The reaction OH* + triazole → C2H2N3* + H2O (triazole = 1,2,4-triazole) on amorphous SiO2 with 4.1 OH per nm² (1.45 nm² cell) was studied in r2SCAN+rVV10 (remark: not checked against measurements; one patch of a glass that a learned potential made; the slab has a lower form), where its reaction energy (from the separated reactants to the adsorbed products) equals -0.23 eV, its reaction energy (from the separated reactants to the separated products) equals 0.50 eV, its reaction energy (from the separated reactants to the separated products, with the surface annealed) equals 0.29 eV and its desorption energy of the gaseous product equals 0.73 eV.

The (N_{Si} + Au_{Si}) complex in diamond cubic silicon (charge -1, spin 1/2, about Cs symmetry, nucleus: Au with 3 Si at 2.36 to 2.38 Å, part of the defect and with the most spin) was studied in DD-PBE0 on HSE06 geometries, where its net spin on the atom (in its Voronoi cell) equals 0.194 electrons.

CrB-type HfAl was studied in RPBE, where its lattice constant a equals 3.2793 Å, its lattice constant b equals 10.9578 Å and its lattice constant c equals 4.3289 Å. Experimentally, it has a = 3.253, b = 10.822, c = 4.28 Å (on the paper's own axes).

Within rev-vdW-DF2, Cu(cyclo[CH2CH2CHCHCH2CHCHCH]) adsorbed on Cu(111) is found to have a net Bader charge on the adsorbate of 0.16 e, a work function change on adsorption (one adsorbate per 0.9 nm²) of -1.07 eV and a highest harmonic wavenumber of the adsorbate of 3080 cm-1.

Within DD-RSH-CAM, a Li_{i} center in boron nitride in F-43m (remark: a lower state may be missing; this method missed its lab check) is found to have a highest stable charge of 1 e and a lowest stable charge of 0.00 e.

Within r2SCAN, the CTB on (10-12) in rhenium in P6_3/mmc (remark: rough) is found to have an expansion normal to the fault of 0.00 Å.

A Ga atom (bonded to 4 O; 3.57 Å from the defect) at interstitial H (charge -1; as H on metal; nearest metals Zn at 1.7 Å, Zn at 1.7 Å, Ga at 2.8 Å, Ga at 3.0 Å and Ga at 3.4 Å) in amorphous mixed oxide of indium, gallium and zinc in the atomic proportions 1:3:2 was studied in HSE06 on r2SCAN geometries (remark: such values missed their lab check; a learned potential made the glass; usually not the lowest form at this charge; the sign means little, as η is near 1), where its quadrupole coupling C_Q of ⁷¹Ga equals 13.2 MHz.

the rupture of the Si–N linkage of Si(NH2)2F–NH2 (a molecular model of silicon nitride) by HF and H3O⁺ acting together in water (3 extra explicit H2O, [preassociated etchant] = 1 M, associative mechanism) was studied in LC-ωPBE-D3(BJ)/SMD//B3LYP-D4 (remark: this method missed its lab check), where its Gibbs energy of the fourth intermediate relative to the separated reactants (adduct, 25 °C) equals -113.7 kJ/mol, its Gibbs energy of the third transition state relative to the separated reactants (3 H transfers, 25 °C) equals -105.3 kJ/mol, its Gibbs energy of the fifth intermediate relative to the separated reactants (adduct, 25 °C) equals -181.3 kJ/mol, its Gibbs energy of the fourth transition state relative to the separated reactants (Si-N breaks, 25 °C) equals -120.8 kJ/mol and its Gibbs energy of the product complex relative to the separated reactants (25 °C) equals -194.3 kJ/mol.

Ni→Al substitution (Ni in place of Al) at the Σ3 (111)[1-10] symmetric tilt GB in CsCl-structure RhAl (one segregated atom for every 0.61 nm² of boundary) was studied in RPBE (remark: not checked against measurements; the fracture surfaces are metastable), where its Rice-Wang change in the work of separation per solute atom (negative if embrittling) (solute at its most stable site on either fracture surface) equals 0.20 eV.

Lu3BC3 in Cmcm (r2SCAN-relaxed structure, a < b < c) was studied in r2SCAN, where its mean Fermi velocity equals 4.78 ×10⁵ m/s.

Within HSE06, vacant O site near the boundary between non-crystalline Al2O3 and non-crystalline InGa3Zn2O8 (a-Al2O3 side, 1.9 Å from interface 2, site with 2 Al nearest neighbors) (remark: one site in one model; one charge is only metastable; not converged with the cell's size; this method missed its lab check) is found to have a transition level above valence band of amorphous InGa3Zn2O8 (+1/0) of 3.17 eV, a transition level below conduction band of amorphous InGa3Zn2O8 (+1/0) of -0.31 eV, a transition level above valence band of amorphous Al2O3 (+1/0) of 2.83 eV and a transition level below conduction band of amorphous Al2O3 (+1/0) of 2.61 eV.

Within PBE0-D3(BJ)//ωB97X-D3(BJ), dissociative electron ionisation of isolated Si(CF3)2 (products: Si(CF3), CF3⁺, 2 e⁻) (remark: not checked against measurements) is found to have a thermochemical threshold energy at 0 K of 11.85 eV.

Within BEEF-vdW on rescaled rev-vdW-DF2 geometries, one I-for-Al substitution 5.3 Å deep in Al3Ta(110) with Al termination (remark: the same calculation in rev-vdW-DF2 missed its lab check on pure metals) is found to have a substitution energy (I taken from gaseous HI minus ½ H2, Al returned to solid Al) of 4.32 eV.

Within HSE06-D3//r2SCAN+rVV10, BuOH adsorbed on β-Si3N4(0001) with 6.0 NH2 and 6.0 NH per nm² (coverage 0.67 per nm², intact) (remark: not checked against measurements) is found to have an adsorption energy (negative if bound) of -0.69 eV.

one Ir atom on free-standing monolayer 1H-MoS2 with one S vacancy in the upper face was studied in r2SCAN+rVV10 (remark: not checked against measurements), where its barrier to pass through the sheet from where it lands (from above) equals 4.27 eV and its barrier to pass through the sheet from where it lands (from below) equals 2.14 eV.

Within harmonic transition-state theory on RPBE//rev-vdW-DF2, the reaction Ru(CH2CHCH2)(cod)* → Ru(cod)* + CH2CHCH2* on Ru(0001) (cod: 1,5-cyclooctadiene) (remark: the saddle has no imaginary mode on a rigid slab) is found to have a log10 of the forward rate constant in s⁻¹ (200 °C) of 12.8, a log10 of the forward rate constant in s⁻¹ (300 °C) of 13.0, a log10 of the forward rate constant in s⁻¹ (400 °C) of 13.1 and a log10 of the backward rate constant in s⁻¹ (300 °C, per site at unit coverages) of 8.6.

the reaction HCO* → CO* + H* on Mo/N-terminated β-Mo2N(001) was studied in optB88-vdW//rev-vdW-DF2 (remark: not checked against measurements), where its reaction energy (each species adsorbed separately) equals -0.07 eV.

Within rev-vdW-DF2, CH3N(C)CH2 adsorbed on Ir(111) is found to have a net Bader charge on the adsorbate of -0.31 e, a work function change on adsorption (one adsorbate per 1.03 nm²) of -1.08 eV and a highest harmonic wavenumber of the adsorbate of 3052 cm-1.

CH3N(CH2)CCH2 on Si-terminated NiSi2(111) was studied in rev-vdW-DF2, where its shortest bond from adsorbate C to surface Si equals 1.89 Å, its shortest bond from adsorbate C to surface Ni equals 2.08 Å, its C-C bond length within the adsorbate equals 1.53 Å and its longest C-N bond length within the adsorbate equals 1.46 Å.

Within r2SCAN+rVV10, HCl adsorbed on hydroxylated rutile SnO2(110), with 4.7 terminal OH and 4.7 bridging OH per nm² (coverage 0.78 per nm², intact) (remark: not checked against measurements; depends on the slab's thickness; at best metastable, as a reacted form is lower in r2SCAN+rVV10) is found to have an adsorption energy (negative if bound) of -0.54 eV.

A Ga atom (with a share of the trapped electrons; neighbours O at 1.84, 1.92 and 1.94 Å; nearest metal Ga at 2.47 Å; 1.61 Å from the defect) at an O vacancy (charge 0; the missing O was bonded to 3 Ga; nearest metals Ga at 1.6 Å, Ga at 1.6 Å, Ga at 2.4 Å, Ga at 3.2 Å and Zn at 3.4 Å) in amorphous In-Ga-Zn oxide (In:Ga:Zn = 1:2:1) was studied in HSE06 ΔSCF on r2SCAN geometries (remark: not checked against measurements; a learned potential made the glass), where its core-level Ga 2p binding-energy shift (relative to its element's mean in the defect-free film) equals -0.39 eV.

Within r2SCAN+rVV10, Ti(OiPr)4 adsorbed on hydroxylated α-Al2O3(0001), with 15.3 bridging OH per nm² (undissociated, 0.73 molecules/nm²) (remark: not checked against measurements) is found to have an adsorption energy (negative if bound) of -1.68 eV.

the N_O defect in a-In-Ga-Zn-O with a cation ratio of In:Ga:Zn = 4:1:1 (O site with d(O–Zn) = 2.02 Å and d(O–In) = 2.16, 2.16, 2.39 Å in the defect-free cell) was studied in DD-PBE0 (remark: a learned potential made the glass; not checked against measurements, and a related check on crystals missed; one site in one model), where its reaction energy of filling the O vacancy (negative if favourable) (from ½N2, charge 0 when empty and -1 when filled, Fermi level at the conduction band minimum) equals 0.30 eV and its reaction energy of filling the O vacancy (negative if favourable) (from ½N2, charge +2 when empty and -1 when filled, Fermi level at the conduction band minimum) equals 0.15 eV.

Within r2SCAN + T-matrix and Boltzmann transport, a Ga_{In} center in bixbyite indium(III) oxide in Ia-3 (S6 site of the In sublattice, no net charge) (remark: this method missed its lab check) is found to have a lattice thermal conductivity at 300 K (1e17 defects/cm³) of 13.4 W/(m K), a lattice thermal conductivity at 300 K (1e18 defects/cm³) of 13.4 W/(m K), a lattice thermal conductivity at 300 K (1e19 defects/cm³) of 13.4 W/(m K), a lattice thermal conductivity at 300 K (1e20 defects/cm³) of 13.0 W/(m K) and a lattice thermal conductivity at 300 K (1e21 defects/cm³) of 11.0 W/(m K).

Within ωB97X-D3(BJ), gaseous InBr2I (name: dibromoiodoindium) is found to have a harmonic wavenumber (mode 1 of 6 in ascending order) of 55 cm-1, a harmonic wavenumber (mode 2 of 6 in ascending order) of 61 cm-1, a harmonic wavenumber (mode 3 of 6 in ascending order) of 78 cm-1, a harmonic wavenumber (mode 4 of 6 in ascending order) of 200 cm-1, a harmonic wavenumber (mode 5 of 6 in ascending order) of 284 cm-1 and a harmonic wavenumber (mode 6 of 6 in ascending order) of 299 cm-1.

Within r2SCAN with HSE06 band edges, a C_{Ge} center in GeSi3 in P-4m2 (ordered phase of the alloy) (remark: this method missed its lab check) is found to have an only stable charge of 0.00 e.

Within PBEsol (partly with r2SCAN force constants) + T-matrix and Boltzmann transport, a Se_{C} center in 3C-silicon carbide (+2 charge state, excluding phonon scattering by free carriers) (remark: the same calculation in r2SCAN missed its lab check on dopants that give free carriers; the defect's scattering is probably a little low; may not be converged in the phonon mesh) is found to have a threshold defect concentration (lowering the lattice thermal conductivity at 300 K by 10%) of 2.1e+18 cm⁻³ and a threshold defect concentration (lowering the lattice thermal conductivity at 300 K by 50%) of 5.1e+19 cm⁻³.

Within RPBE on rescaled r2SCAN geometries, hydrogen trapped by the carbon vacancy in hafnium monocarbide in Fm-3m (H at a site neighboring 6 Hf) (remark: not checked against measurements) is found to have a binding energy of interstitial H to the vacancy (positive if they attract, without zero-point energy) of 1.59 eV and a binding energy of interstitial H to the vacancy (positive if they attract, with zero-point energy from r2SCAN) of 1.76 eV.

the gas-phase dissociation NbOCl → NbO + Cl was studied in ωB97M-V//ωB97X-D3(BJ) (remark: not checked against measurements), where its bond dissociation energy at 0 K equals 4.57 eV.

Within PBE0-D3(BJ)//ωB97X-D3(BJ), the gas-phase dissociative ionization e⁻ + Ir(C5Me5)(C2H4) → Ir(C2H4)⁺ + C5Me5 + 2 e⁻ (remark: not checked against measurements) is found to have a thermochemical threshold energy at 0 K of 11.52 eV.

Al(CH3)ClI* → AlClI* + CH3* on Al-terminated θ-CuAl2(001) was studied in rev-vdW-DF2 (remark: this method missed its lab check), where its activation barrier from the adsorbed reactant equals 0.72 eV and its energy of the transition state relative to the gas-phase reactant equals -1.09 eV.

Within r2SCAN-D4//ωB97X-D3(BJ), the gas-phase ion-pair formation e⁻ + AsH2(NHtBu) → AsH(NHtBu)⁺ + H⁻ + e⁻ (remark: not checked against measurements) is found to have a thermochemical threshold energy at 0 K of 8.82 eV.